Simulation summary

We ran MS1 on CrZr7 (Cmmm, #65) and found that its average volume per atom is 22 Å³ per atom. We ran r2SCAN+SOC on RhMgNaH6 (F-43m, #216) and found that its average volume per atom is 9 Å³ per atom. Measurements on CdS (P63mc) at ambient pressure find a volume of 25.12 Å³/atom (diffraction). We ran PET-OMat-S (machine-learned potential) on wurtzite CdS (P63mc) (at 3 GPa) and found that its average volume per atom is 25 Å³ per atom. We ran MACE-MPA-0 (machine-learned potential) on Ti4Ga3Hg (I4/mmm) and found that its average volume per atom is 16 Å³ per atom. In experiments on unstrained SnCo2Mn (Fm-3m), the volume is 13.57 Å³/atom (diffraction). When Heusler SnCo2Mn (-1.5% biaxial strain parallel to (001)) is calculated with HSE06 (remark: doubtful), the average volume per atom is 15 Å³ per atom. We ran r2SCAN+D3(BJ)-ATM on BiZn2ScO6 (R3, #146) and found that its average volume per atom is 12 Å³ per atom. When BaMg2Cu2 (I4/mmm) is calculated with PBEsol, the average volume per atom is 23 Å³ per atom. We ran rev-vdW-DF2 on SnGaAu (F-43m, #216) and found that its average volume per atom is 23 Å³ per atom. We ran mBEEF on CuCo2Nb (Fm-3m, #225) (+1.5% biaxial strain parallel to (001)) and found that its average volume per atom is 12 Å³ per atom. When Bi3Al2Ga3Sb2 (C2, #5) is calculated with r2SCAN, the average volume per atom is 31 Å³ per atom. We ran MACE-MPA-0 (machine-learned potential) on Mg2PtPd (P4/mmm) (remark: doubtful: it relaxed to a cell whose proportions differ from the given one's by over 8%) and found that its average volume per atom is 16 Å³ per atom. When Cs2NaIrCl6 (Fm-3m) (+0.8% uniaxial strain along [110]) is calculated with r2SCAN, the average volume per atom is 28 Å³ per atom. When PbLi2GeTe2SSe (Cm, #8) is calculated with PBEsol, the average volume per atom is 25 Å³ per atom. When AuCo2MnN (P4/mmm, #123) is calculated with r2SCAN, the average volume per atom is 12 Å³ per atom. We ran r2SCAN on ordered Mg0.2Hg0.8Se0.8Te0.2 (I-4m2, #119) (+3.6% biaxial strain parallel to (001)) and found that its average volume per atom is 30 Å³ per atom. When Al2Ru (I4/mmm, #139) is calculated with AM05+SOC, the average volume per atom is 14 Å³ per atom.